CaSe2 (I4/mcm) | HSE06 hybrid DFT | calculated bandgap: 1.30 eV
Cd3PFI2 (Pm) | r2SCAN meta-GGA (remark: doubtful: this method may have relaxed the cell to another structure than the given one) | calculated bandgap: 1.07 eV
PtPd3 (I4/mmm) | HSE06 hybrid DFT | calculated bandgap: 0.00 eV
silicon ditelluride (Ibam), (001) biaxial strain, ε = +0.75% | SCAN | calculated bandgap: 0.49 eV
Ba2Ag5LaSe5S (Cm) | r2SCAN50 | calculated bandgap: 4.41 eV
Hf6CuAg5 (Cmm2) | r2SCAN+rVV10+SOC | calculated bandgap: 0.00 eV
Sr3CaO4 (Pm-3m), +1% uniaxial strain along [001] | DFT-LDA | calculated bandgap: 3.10 eV
Mg2SiO4 (Fd-3m), +3% biaxial strain in the (110) plane, other dimensions held | r2SCAN+D4 | calculated bandgap: 5.26 eV; vs measured: unstrained Mg2SiO4 (forsterite, Pnma): band gap 8.7 eV (300 K, normal-incidence specular reflectance)
chalcopyrite AgAlSe2 (I-42d) | SCAN | calculated bandgap: 1.69 eV; vs measured: band gap 2.55 eV
Ta2ZnGa3 (R-3m) | HSE06 hybrid DFT | calculated bandgap: 0.00 eV
TaTiSi2As2 (P4mm) | HSE06 hybrid DFT | calculated bandgap: 0.00 eV
BaSrPb4Te6 (C2/m) | r2SCAN meta-GGA | calculated bandgap: 1.61 eV
SrBrI (P4/nmm) | HSE06 hybrid DFT | calculated bandgap: 4.75 eV; vs measured: SrBrI (Pnma): optical gap 5.7 eV (78 K)
CaC2N2Se2 (C2/c) | HSE06 hybrid DFT | calculated bandgap: 4.08 eV
beryllium oxide (I4/m), (001) biaxial strain, ε = +3% | HSE06 hybrid DFT | calculated bandgap: 7.89 eV; vs measured: unstrained BeO (bromellite, P63mc): band gap 10.2 eV
Ag2CdSiS4 (Pmn2_1), (010) biaxial strain, ε = -0.8% | B1WC | calculated bandgap: 2.14 eV; vs measured: unstrained Ag2CdSiS4 (Pmn21): band gap 2.56 eV (powder, diffuse reflectance)